First-principles data

Formula & Symmetry & System & expt. & Theory & Remark & Calculated band-gap energy [eV] \\
\hline
MnFePtPd5 & Pmmm & - & - & PBE & - & 0.00 \\
Ag2GeS3 & Cc & - & Ag2GeS3 (Cmc21): band gap 2.04 eV (powder, UV-vis diffuse reflectance) & HSE06 & - & 1.29 \\
SnSiO$_{4}$ & #113 & - & - & r²SCANh & - & 3.38 \\
TiWAl$_{6}$ & #123 & - & - & r²SCAN+SOC & - & 0.00 \\
Ta$_{2}$PSbS$_{2}$ & #8 & - & - & PBEsol & - & 0.00 \\
SnO & #31 & - & SnO (P4/nmm): band gap 0.7 eV (indirect, approximate) & HSE06@PBE & - & 2.00 \\
rutile MnF$_{2}$ & - & - & band gap 9.0 eV (rutile) & LDA+U & not the ground state & 2.11 \\
ScTaO$_{4}$ & #7 & - & - & r²SCAN & - & 3.46 \\
Fe$_{3}$CoNi$_{8}$ & #47 & (100) biaxial strain, ε = -0.75% & - & PBEsol & - & 0.00 \\
GeSi$_{5}$ & #44 & - & - & GLLB-SC & - & 0.98 \\
WMoS$_{4}$ & #187 & external pressure of 4.5 GPa & WMoS4 (alloy, P63/mmc) at ambient pressure: band gap 1.4 eV (photoluminescence at ambient conditions) & B3LYP & - & 1.67 \\
rutile HfO$_{2}$ & #136 & - & HfO2 (phase not stated): band gap 5.8 eV (approximate) & GW (G0W0 from PBEsol) & - & 5.57 \\
InGaScAlO$_{6}$ & #8 & external pressure of 5 GPa & - & HSE06 & - & 4.48 \\
SnSi$_{2}$O$_{6}$ & #21 & (001) biaxial strain, ε = +1.6% & - & PBEsol & - & 3.28 \\
In$_{5}$Sb$_{2}$As$_{3}$ & #5 & - & InAs0.6Sb0.4 (random alloy without CuPt ordering, F-43m): band gap 0.12 eV (film, 13 K, photoluminescence) & PBEsol & - & 0.00 \\
ZnSc$_{2}$O$_{4}$ & #227 & (001) biaxial strain, ε = +2% & - & B3LYP & - & 5.12 \\
SrLiSn & #194 & (0001) biaxial strain, ε = +0.5% & - & PBEsol+SOC & - & 0.00 \\
SrPbTi$_{2}$O$_{6}$ & #123 & (001) biaxial strain, ε = -3% & Pb0.5Sr0.5TiO3 (alloy): optical gap 3.55 eV (film) & PBEsol & - & 1.74 \\
fluorite CdF2 & Fm-3m & on the lattice of CaF2 & unstrained CdF2 (Fm-3m): band gap 8.0 eV (approximate value) & GW (G0W0 from PBE) & - & 5.45 \\
SrCo$_{2}$ZrO$_{6}$ & #123 & - & - & r²SCAN & - & 0.00 \\
TaWMo$_{2}$P$_{4}$ & #25 & (001) biaxial strain, ε = -0.8% & - & RPBE & - & 0.00 \\
Pb$_{2}$ZrSnO$_{6}$ & #123 & - & - & HSE06@PBE & - & 3.53 \\
Pb$_{3}$Zn$_{2}$S$_{3}$Se$_{2}$ & #160 & - & - & revTPSS & - & 0.82 \\
NbVO5 & Cm & -2.4% biaxial strain in the (001) plane & - & r²SCAN & - & 2.23 \\